TaIrRh(10-10) slab (P6_3/mmc), t_film = 3.8 Å
functional: HSE06
WF: 4.27 eV

La5Ta2O12 (C2/m)
functional: MACE-MPA-0 (machine-learned potential)
E_f: -3.48 eV/atom

ordered MoSe1.5Te0.5 (P2/m)
functional: HSE06+D3
V/N: 21.3 A^3/atom

Co2AlGe (Fm-3m), gallium atom occupying an aluminum lattice site, on 1 of 8 sublattice sites
functional: PET-OMat-S (machine-learned potential)
ΔE_sub: 0.73 eV

Sc3In5 (Cmmm), Al substituting for In (site 3 of 3), 1 in 20
functional: r²SCAN+SOC
remark: doubtful: it includes the strain energy of another functional's geometry
ΔE_sub: 0.22 eV

LaAuAgGe2 (I-4m2), (100) surface, 4.4 Å film
functional: PBEsol
surface energy σ: 1.14 J/m2

ScCr2Pd9 (P4/mmm), neutral palladium vacancy (site 3 of 4), supercell size: 48 atoms
functional: r2SCAN
remark: not the ground state
electronic density of states near the Fermi level (within about 0.4 eV): 0.974 states/eV per atom
spin polarization ratio near the Fermi energy: 36.40 %
maximum spin magnetic moment on a single atom: 3.523 μ_B

CaPtPdAl2 (P4/nmm), neutral aluminum vacancy (5-fold site), 30-site supercell, all Δμ = 0 relative to the elemental phases
functional: PET-MAD-S 1.6 (machine-learned potential)
ΔEf: 1.82 eV

Ru2RhAl3(10-10) slab (P-3m1), t_film = 7.3 Å
functional: PBEsol
electronic density of states near the Fermi level (within about 0.2 eV): 0.725 states/eV per atom

Cu2HgSiS2Te2 (Fmm2)
functional: AM05
V/N: 23.4 A^3/atom

Au3Ag7In2 (P2/m), cadmium atom occupying an indium lattice site, on 1 of 4 sublattice sites
functional: HISS
electronic density of states near the Fermi level (within about 0.4 eV): 0.261 states/eV per atom

BeH2 (I-42d), neutral hydrogen vacancy, Be-rich environment, 48 atoms per supercell
functional: PBEsol
ΔEf: 1.66 eV

Ti6Si2C (P-62m)
functional: revTPSS
electronic density of states near the Fermi level (within about 0.4 eV): 0.531 states/eV per atom

CdGa2HfO6 (P-3m1)
functional: r2SCAN
E_f: -2.31 eV/atom

Gd3CuO6 (P-1), (110) surface, 11.8 Å film
functional: r2SCAN
total magnetic moment per atom: 2.10 μB per atom

Ru4Zn2GaGe (P4/mmm)
functional: HSE06
electronic density of states near the Fermi level (within about 0.4 eV): 0.841 states/eV per atom

BaSrIrO4 (Cmcm)
functional: LDA
electronic density of states near the Fermi level (within about 0.4 eV): 0.471 states/eV per atom

ordered CaZnSi0.5Ge0.5 (P-6m2), neutral calcium vacancy, supercell size: 24 atoms
functional: r2SCAN
average outward displacement of the defect's nearest neighbors: -0.035 Å
maximum displacement of a host atom from its unrelaxed position: 0.125 Å

ordered Zr0.5Ti0.5V2Ge2 (P4/m)
functional: PET-OMat-S (machine-learned potential)
V/N: 15.4 A^3/atom

GaBNP (C2/m), atomically thin sheet, layer count 3
functional: r²SCAN+D3(BJ)
E_vac − E_CBM: 3.96 eV

V7Ge(100) slab (I4/mmm), t_film = 8.4 Å
functional: r2SCAN
WF: 4.60 eV

Ni7As2Te(100) slab (I4/mmm), t_film = 7.6 Å
functional: r2SCAN
electronic density of states near the Fermi level (within about 0.2 eV): 0.741 states/eV per atom

Au (R-3m), (0001) surface, 14.3 Å film
functional: HSE06
calculated band gap Eg: 0.00 eV
observed: bulk Au (Fm-3m): band gap = 0 eV (a metal, no gap)

Nb3ReSe8 (Cm)
functional: HSEsol
calculated band gap Eg: 0.00 eV